When moncheite (PtTe$_{2}$) (uniaxial strain ∥ [11$\bar{2}$0]: -1%) is calculated with HSE, the theoretical E$_{g}$ is 0.00 eV. Experimentally, PtTe2 (1T monolayer, P-3m1) has a band gap of 0.51 eV (monolayer, film, scanning tunneling spectroscopy). We ran r²SCAN on Al$_{6}$AuCa in P4/mmm and found that its atomic volume is 19.8 A^3/atom. When NRuScTi$_{2}$ in I4/mcm is calculated with GGA-PBEsol, the theoretical E$_{g}$ is 0.00 eV. When Fe$_{5}$W$_{3}$ in P4/mmm (pressurized to 3 GPa) is calculated with LDA, the density of states N(E) averaged over approximately E$_{F}$ ± 0.2 eV is 1.041 states/eV per atom, the spin polarization around the Fermi energy is -6.87 % and the largest local magnetic moment (spin contribution) is 1.707 Bohr magnetons. When GaAlIn₂Se₄ in Cm, No. 8 is calculated with rSCAN (remark: doubtful: it includes the strain energy of another functional's geometry), the ΔE$_{f}$ is -0.69 eV per atom. We ran HSE on Fr6Se2IBr in P-6m2 (remark: doubtful) and found that its directional harmonic mean hole mass ⟨1/m$_{h}$*⟩⁻¹ is 3.797 m₀. When CsHgNaO$_{2}$ in I4mm is calculated with r²SCAN, the ΔE$_{f}$ is -1.01 eV per atom. When Fe$_{3}$GeRh$_{4}$ in P4/mmm (pressurized to 8 GPa) is calculated with TASK, the density of states N(E) averaged over approximately E$_{F}$ ± 0.2 eV is 0.547 states/eV per atom, the spin polarization around the Fermi energy is -62.24 % and the largest local magnetic moment (spin contribution) is 3.550 Bohr magnetons. When CaCl$_{4}$Cs$_{2}$ in I4/mmm is calculated with PBEsol+D3(BJ), the theoretical E$_{g}$ is 5.29 eV. We ran GGA-PBEsol on AlRuY$_{2}$ in P4/mmm and found that its resistivity ρ at 300 K is 18.9 micro-ohm cm. When CaO$_{4}$Sn$_{3}$ in P$\bar{6}$2c is calculated with MACE-MPA-0 (machine-learned potential), the ΔE$_{f}$ is -1.73 eV per atom. We ran LDA on 2H-Ag and found that its softest optical mode frequency at q = 0 (negative if unstable) is 71.24 cm^-1. When Sn2S3 in C2/m is calculated with HSE06+D3(BJ), the density of states N(E) averaged over approximately E$_{F}$ ± 0.4 eV is 0.224 states/eV per atom. When InN$_{6}$ScW$_{2}$ in Pm is calculated with GGA-PBEsol, the softest optical mode frequency at q = 0 (negative if unstable) is 49.18 cm^-1. When AlAuRh$_{2}$ in P4/mmm is calculated with v2-sregTM, the density of states N(E) averaged over approximately E$_{F}$ ± 0.2 eV is 0.948 states/eV per atom and the mean carrier speed at the Fermi energy is 2.988 10⁵ m/s. When AuLiCuPSe4 in I-4 is calculated with r²SCAN+SOC, the atomic volume is 22.2 A^3/atom. When AlGa$_{3}$InSb$_{5}$ in R3m is calculated with r²SCAN (remark: without LO-TO splitting), the highest optical phonon frequency at Γ is 322 cm^-1. When Al$_{3}$CuRu$_{2}$ in Cmmm is calculated with vdW-DF-C09, the theoretical E$_{g}$ is 0.00 eV. We ran GGA-PBEsol on AgAu$_{5}$Pt$_{2}$ in I4/mmm and found that its ΔE$_{f}$ is 0.01 eV per atom. When chalcopyrite As$_{2}$CdSn is calculated with LDA, the ΔE$_{f}$ is -0.08 eV per atom. Measurements on it find a formation enthalpy of -60.7 kJ/mol. When Al$_{4}$AsP$_{2}$Sb in P3m1 is calculated with r²SCAN, the electron band mass is 0.36 m₀. We ran GGA-PBEsol on Al3B2NAs4 in R3m and found that its softest optical mode frequency at q = 0 (negative if unstable) is 56.96 cm^-1. When Heusler InMnPd$_{2}$ is calculated with LAK, the net magnetization is 1.09 μB per atom. We ran HSE on TaMoN2 in P-6 and found that its density of states N(E) averaged over approximately E$_{F}$ ± 0.4 eV is 0.351 states/eV per atom. We ran GGA-PBEsol on Ba2GeSe4 in Ama2 (-2.4% biaxial strain in the (001) plane) (remark: without LO-TO splitting) and found that its highest optical phonon frequency at Γ is 273 cm^-1. When GeMoSi in C2/c is calculated with r²SCAN, the density of states N(E) averaged over approximately E$_{F}$ ± 0.2 eV is 0.243 states/eV per atom, the direction-averaged Drude plasma frequency is 2.115 eV and the ρ$_{0λ}$ averaged over transport directions is 42.55 10⁻¹⁶ Ω m². We ran GGA-PBEsol on RbLi2BiBrCl5 in P1 and found that its electron band mass is 0.93 m₀. When FN$_{3}$Sr in P2$_{1}$/m is calculated with r²SCAN+D3(BJ), the ΔE$_{f}$ is -1.45 eV per atom. When InS$_{2}$Sc in P6$_{3}$/mmc is calculated with SCAN (remark: doubtful: it includes the strain energy of another functional's geometry), the ΔE$_{f}$ is -1.52 eV per atom. We ran HSE on ordered RbCl$_{0.5}$Br$_{0.5}$ in P4/mmm and found that its calculated density is 2.987 g/cm^3, its ⟨d$_{NN}$⟩ is 3.413 Å, its lattice parameter along the a axis is 4.828 Å, its cell length c is 6.826 Å and its mean bond length between the Rb site and its 6 nearest neighbours is 3.414 Å. When S$_{3}$Sc$_{2}$ in P$\bar{3}$m1 is calculated with r²SCAN+rVV10, the ΔE$_{f}$ is -2.19 eV per atom. Experiment gives S3Sc2 (Fddd) a formation enthalpy of -1171.5 kJ/mol, or -2.4284 eV/atom (298 K). We ran MS1 on AlCd$_{2}$LiSe$_{4}$ in I$\bar{4}$ (pressurized to 2 GPa) and found that its atomic volume is 24.9 A^3/atom.